EuY2Se4 (I-42d), Sr substituting for Y, 1 in 8
functional: PBE
a-axis length: 8.892 angstrom
lattice parameter c: 8.845 angstrom
mean dopant–neighbour distance over the 8 closest atoms: 3.155 angstrom
relative change in mean atomic volume: 1.613 %

Ni₂GeSi(100) surface (P2₁), 9.2 Å film
functional: PBEsol
vacuum work function: 4.67 eV

CdPbSSe(112̄0) surface (R3m), 8.2 Å film
functional: PBEsol
valence band maximum below the vacuum level: 4.88 eV

ScInGa₂O₆ (R3)
functional: r²SCAN
calculated band-gap energy: 3.46 eV

CuSnO₂, silver substitutional on copper in a sheet, 25% Ag
functional: PBE
geometric thickness (center to center of the outermost atoms): 2.336 angstrom
mean dopant–neighbour distance over the 4 closest atoms: 2.309 angstrom
relative change in area per atom: 1.720 %

Ta₂Ti₂P₃N (I4/mmm)
functional: r2SCAN+rVV10
density of states within about 0.4 eV of the Fermi energy: 0.661 states/eV per atom

Bi₂ScTiO₆ (R3)
functional: SevenNet-0 (machine-learned potential)
G_VRH: 36.41 GPa
modulus of elasticity (Hill average): 97.15 GPa
Γ-point frequency of the computational cell's topmost phonon branch: 578.3 cm⁻¹
νH: 0.334
aggregate compressional wave velocity VP: 4.415 km/s
transverse wave speed cT in a polycrystalline solid: 2.203 km/s

zinc-blende InP (F-43m), (110) surface, 8.4 Å film
functional: optB86b-vdW
conduction band minimum below the vacuum level: 4.21 eV
measured: electron affinity = 4.4 eV ((110) face, derived from the photoelectric threshold)